When RbPbI3 (Pnma) is measured, a = 10.259, b = 4.768, c = 17.358 Å (orthorhombic NH4CdCl3 type (delta), 300 K, Pnma setting, neutron powder diffraction, on the paper's own axes). At the GGA-PBEsol level, RbPbI3 (Pnma) shows a density of 5.338 g/cm³, a mean distance to the nearest neighbour of 3.275 Å, a lattice constant a of 10.29 Å, a lattice constant b of 4.728 Å, a lattice constant c of 17.22 Å and a mean distance from Rb to its 9 nearest neighbours of 3.849 Å.
According to GGA-PBEsol, orthorhombic ScTiAu2 (Pmma, orthorhombic) has a density of 11.45 g/cm³, a mean distance to the nearest neighbour of 2.791 Å, a lattice constant a of 6.774 Å, a lattice constant b of 3.115 Å, a lattice constant c of 6.694 Å and a mean distance from the Au site to its 12 nearest neighbours of 2.926 Å.
According to r2SCAN meta-GGA, tetragonal LaPdZnGa2 (I-4m2, tetragonal) has a density of 7.626 g/cm³, a mean distance to the nearest neighbour of 2.693 Å, a lattice constant a of 4.376 Å, a lattice constant c of 10.24 Å and a mean distance from the Pd site to its 4 nearest neighbours of 2.546 Å.
At the r2SCAN+rVV10 level, monoclinic Sn2Ge2S2TeSe (Pm, monoclinic) shows a density of 5.323 g/cm³, a mean distance to the nearest neighbour of 2.604 Å, a lattice constant a of 4.543 Å, a lattice constant b of 3.945 Å, a lattice constant c of 11.37 Å and a β of the conventional cell of 90.25 °.
At the r2SCAN meta-GGA level, LaNiIn3 (I-4m2) shows a density of 7.564 g/cm³, a mean distance to the nearest neighbour of 2.880 Å, a lattice constant a of 4.500 Å, a lattice constant c of 11.76 Å and a mean distance from the In site to its first shell of neighbours of 2.739 Å.
At the r2SCAN meta-GGA level, orthorhombic Zr2BC (Amm2, orthorhombic) shows a density of 6.696 g/cm³, a mean distance to the nearest neighbour of 2.154 Å, a lattice constant a of 3.117 Å, a lattice constant b of 3.502 Å, a lattice constant c of 9.325 Å and a mean distance from the Zr site to its 7 nearest neighbours of 2.554 Å.
According to r2SCAN meta-GGA, rhombohedral HgAlSbTe (R3m, rhombohedral) has a density of 6.155 g/cm³, a mean distance to the nearest neighbour of 2.680 Å, a lattice constant a of 4.477 Å, a lattice constant c of 22.24 Å and a mean distance from the Hg site to its 4 nearest neighbours of 2.835 Å.
According to r2SCAN meta-GGA, tetragonal MgYZr2C (P4/mmm, tetragonal) has a density of 4.856 g/cm³, a mean distance to the nearest neighbour of 2.535 Å, a lattice constant a of 4.630 Å, a lattice constant c of 4.908 Å and a mean distance from the Y site to its 2 nearest neighbours of 2.454 Å.
According to GGA-PBEsol, MgZn8 (I4/mmm) has a density of 6.861 g/cm³, a mean distance to the nearest neighbour of 2.683 Å, a lattice constant a of 8.301 Å, a lattice constant c of 3.845 Å and a mean distance from the Zn site to its 12 nearest neighbours of 2.746 Å.
According to r2SCAN meta-GGA, monoclinic ordered Sn0.625Si0.125Ge0.25 (Cm, monoclinic) has a density of 5.317 g/cm³, a mean distance to the nearest neighbour of 2.592 Å, a lattice constant a of 16.30 Å, a lattice constant b of 4.370 Å, a lattice constant c of 7.595 Å and a β of the conventional cell of 117.7 °.
At the GGA-PBEsol level, tetragonal Sc3PtIn2 (P4/mmm, tetragonal) shows a density of 7.650 g/cm³, a mean distance to the nearest neighbour of 2.934 Å, a lattice constant a of 3.316 Å, a lattice constant c of 11.05 Å and a mean distance from the Pt site to its 8 nearest neighbours of 2.814 Å.
According to r2SCAN meta-GGA, rhombohedral RbRhSe2 (R3m, rhombohedral) has a density of 5.937 g/cm³, a mean distance to the nearest neighbour of 2.739 Å, a lattice constant a of 3.866 Å, a lattice constant c of 22.45 Å and a mean distance from the Rb site to its 16 nearest neighbours of 3.761 Å.